When ordered Hg₀.₅Zn₀.₅Se (P3m1, #156) (-1.2% strain applied along the [11̄00] axis) is calculated with DFT (PBEsol), the energy relative to the unstrained cell is 0.572 meV/atom and the uniaxial stress, positive in tension is -0.523 GPa. When CrMoO₆ (P4/mmm, #123) is calculated with DFT (PBE), the volume is 13.1 Å³ per atom. We ran DFT (PBEsol) on Zn₃SeTe₂ (I4̄m2, #119) (+2.4% [001] uniaxial strain, lateral dimensions fixed) and found that its hole mass (harmonic mean over directions) is 0.174 m_e, its energy relative to the unstrained cell is 3.401 meV/atom and its uniaxial stress, positive in tension is 1.736 GPa. When ZrSeTe (P3m1) is calculated with DFT-LDA, the volume is 26.1 Å³ per atom. When TiZn2 (P63/mmc) is calculated with DFT (PBE) (remark: doubtful), the net moment is 0.41 μB per atom. When Ga3B3N5As (Cm) (on the lattice of Al3B3N5As) is calculated with DFT (PBEsol), the calculated smallest direct gap is 0.969 eV. When HfNiGe₅ (P4/mmm, #123) is calculated with MACE-MPA-0 (machine-learned potential), the elastic constant C11 is 116.3 GPa, the elastic constant C12 is 96.47 GPa, the elastic constant C13 is 62.93 GPa, the elastic constant C33 is 131.3 GPa and the elastic constant C44 is -20.16 GPa. When rock-salt SnTe (Fm-3m) (at 1 GPa) is calculated with DFT-LDA, the volume is 29.9 Å³ per atom. As measured, SnTe (Fm-3m) at ambient pressure has a volume of 31.55 Å³/atom (diffraction). We ran mBJ on NaLiAs2Se4 (Cm) (+2% uniaxial strain along [010]) and found that its hole mass (harmonic mean over directions) is 0.623 m_e. We ran DFT (PBE) on Sc7InN8 (Cmmm) (remark: doubtful: the gap is so narrow that the bands may be inverted) and found that its mean electron mass is 0.24 electron masses. We ran DFT-LDA on a two-dimensional (2D) nanosheet of WNbTe₄ and found that its work function is 5.17 eV. When Ta₃N₅ (Imm2, #44) (biaxial ε∥ = +3%, (001) plane) is calculated with r2SCAN meta-GGA (remark: doubtful), the mean electron mass is 1.41 electron masses. When KBiO2 (R-3m) is calculated with DFT (PBE), the volume is 18.0 Å³ per atom. Experimentally, KBiO2 (C2/c) has a volume of 18.92 Å³/atom (diffraction). We ran PBE+U on Eu₅NiPb₃ (P6₃/mcm, #193) and found that its volume is 33.4 Å³ per atom. We ran PET-OMat-S (machine-learned potential) on Zn2SSe (P63mc) (+2% biaxial strain in the (0001) plane) (remark: without LO-TO splitting) and found that its top optical phonon is 311 cm⁻¹. We ran DFT (PBEsol) on a two-dimensional (2D) nanosheet of InSbTe₃ (biaxial in-plane strain ε = +0.8%) and found that its calculated smallest direct gap is 1.030 eV. We ran PET-OMat-S (machine-learned potential) on TiWRuCo (P4mm) and found that its shear modulus (Hill average) is 81.79 GPa, its Young's modulus (Hill average) is 217.2 GPa, its elastic constant C11 is 327.0 GPa, its elastic constant C12 is 95.43 GPa, its elastic constant C13 is 192.0 GPa and its elastic constant C33 is 302.5 GPa. We ran PBE+D3(BJ) on AlF₃ (Pm3̄m, #221) and found that its volume is 11.8 Å³ per atom. Measurements on AlF3 (R-3c) find a volume of 10.90 Å³/atom (diffraction). We ran DFT-LDA on MnNi₂SnS₆ (Cm, #8) (biaxial ε∥ = -1.5%, (001) plane) and found that its density of states within about 0.2 eV of the Fermi level is 0.568 states/eV per atom. When La₂MnAlO₆ (P4/mmm, #123) is calculated with CHGNet 0.3.0 (machine-learned potential), the volume is 11.7 Å³ per atom. We ran DFT (PBE) on PtCuNi (F4̄3m, #216) and found that its density of states within about 0.2 eV of the Fermi level is 1.488 states/eV per atom, its mean Fermi velocity is 1.763 10⁵ m/s, its spin polarisation near the Fermi level is -75.09 % and its largest spin moment on one atom is 0.684 μB. We ran DFT (PBEsol) on Mn2RuPtP2 (Pmn21) and found that its energy of formation is -0.48 eV per atom. When Co₃NiFe₄ (Im3̄m, #229) (-4.5% [001] uniaxial strain, lateral dimensions fixed) is calculated with DFT (PBE), the mean distance to the nearest neighbour is 2.428 Å, the shortest distance from Co to its first shell of neighbours is 2.428 Å and the longest distance from Co to its first shell of neighbours is 2.428 Å. We ran MACE-MPA-0 (machine-learned potential) on Hf₄CN₃ (I4/mmm, #139) (under an applied pressure of 4 GPa) and found that its volume is 11.6 Å³ per atom.